PBE+D3 gives trigonal In3AlSbAs3 in P3m1 a volume of 29.3 Å^3/atom.
rVV10 predicts that orthorhombic Sn4SiC3 in Pmm2 (at 0.5 GPa) has a volume of 19.3 Å^3/atom.
DFT-PBEsol predicts that rhombohedral CdZn4S5 in R3m (-2.4% biaxial strain in the (0001) plane) has a volume of 19.6 Å^3/atom.
Measurements on SrPbO3 (Pnma) find a volume of 14.54 Å³/atom (diffraction). DFT-r2SCAN predicts that tetragonal SrPbO3 in I4/mcm has a volume of 14.9 Å^3/atom.
DFT (LDA) predicts that trigonal Mo2SeS3 in P3m1 (+1.6% biaxial strain in the (0001) plane) has a volume of 17.9 Å^3/atom.
SevenNet-l3i5 (machine-learned potential) gives orthorhombic PbTiO2S in Pmm2 a volume of 16.7 Å^3/atom.
DFT-r2SCAN gives orthorhombic MnPtTe2 in Pmma (+1% uniaxial strain along [100]) (remark: doubtful: it relaxed to a cell whose proportions differ from the given one's by over 8%) a volume of 22.9 Å^3/atom.
DFT-PBE predicts that TlSrWNbO6 in F-43m has a volume of 13.2 Å^3/atom.
DFT-PBEsol predicts that hexagonal Cu2SeTe in P-6m2 has a volume of 18.1 Å^3/atom.
DFT-PBE gives Mg2Zn4Se3Te3 in P3m1 a volume of 28.4 Å^3/atom.
As measured, RuNb (Pm-3m) has a volume of 16.14 Å³/atom (diffraction). DFT-PBEsol gives B2 RuNb in Pm-3m a volume of 15.5 Å^3/atom.
Experimentally, unstrained Si3N4 (P31c) has a volume of 10.49 Å³/atom (diffraction). GFN1-xTB (tight binding) predicts that alpha-Si3N4 (-2.4% biaxial strain in the (0001) plane) has a volume of 11.1 Å^3/atom.
PBEsol+D3(BJ) gives triclinic H2SeO3 in P1 (at 2 GPa) a volume of 9.2 Å^3/atom.
SevenNet-0 (machine-learned potential) gives SrCuTiO4 in I4mm a volume of 12.0 Å^3/atom.
WC predicts that monoclinic Hf3Ti5Si8 in Pm has a volume of 15.5 Å^3/atom.
DFT-r2SCAN predicts that monoclinic BaSrHfZrO6 in P2/m (at 6 GPa) has a volume of 13.9 Å^3/atom.
DFT-r2SCAN predicts that HfTaSi3Ge in Cm has a volume of 15.9 Å^3/atom.
r²SCAN+D3(BJ) predicts that Sn2Te3S in Cm (-3% biaxial strain in the (010) plane) has a volume of 29.0 Å^3/atom.
DFT-PBEsol predicts that tetragonal Ge5SiN8 in I-4 (+2% biaxial strain in the (001) plane) has a volume of 11.2 Å^3/atom.
In experiments on GeTe (Fm-3m) at ambient pressure, the volume is 27.16 Å³/atom (diffraction). DFT-PBEsol predicts that α-GeTe in R3m (at 6 GPa) has a volume of 23.6 Å^3/atom.
SevenNet-0 (machine-learned potential) gives tetragonal LaNiSi in I41md a volume of 20.4 Å^3/atom.
MACE-MPA-0 (machine-learned potential) gives HfTa in I41/amd (remark: doubtful: it relaxed to a cell whose proportions differ from the given one's by over 8%) a volume of 20.2 Å^3/atom.
MACE-MPA-0 (machine-learned potential) gives Rh3Pb2S2 in R-3m (+2% biaxial strain in the (0001) plane) a volume of 19.9 Å^3/atom.
Experimentally, AuZn (Pm-3m) has a volume of 15.48 Å³/atom (diffraction). DFT-r2SCAN predicts that beta′-AuZn has a volume of 15.7 Å^3/atom.
rigid-ion Morse (force field) gives trigonal MgZnO2 in P3m1 (-2% uniaxial strain along [0001]) a volume of 11.8 Å^3/atom.
CHGNet 0.3.0 (machine-learned potential) gives tetragonal ZrTi3NbN5 in I4mm a volume of 10.5 Å^3/atom.
PET-OMAD-S (machine-learned potential) gives monoclinic YSc3InN5 in Cm a volume of 12.1 Å^3/atom.
In the lab, Ba3SrTa2O9 (P63/mmc) shows a volume of 16.34 Å³/atom (diffraction). MACE-MPA-0 (machine-learned potential) gives trigonal Ba3SrTa2O9 in P-3m1 a volume of 16.1 Å^3/atom.
DFT-PBE predicts that WAs2 in C2/m has a volume of 17.3 Å^3/atom.
In experiments on TiRh (P4/mmm), the volume is 14.95 Å³/atom (diffraction). DFT-r2SCAN predicts that B2 TiRh in Pm-3m has a volume of 14.8 Å^3/atom.
DFT-PBEsol gives monoclinic Be3ZnO3S in Pm a volume of 9.9 Å^3/atom.
DFT-PBEsol gives monoclinic HfSn3O8 in Cm a volume of 14.2 Å^3/atom.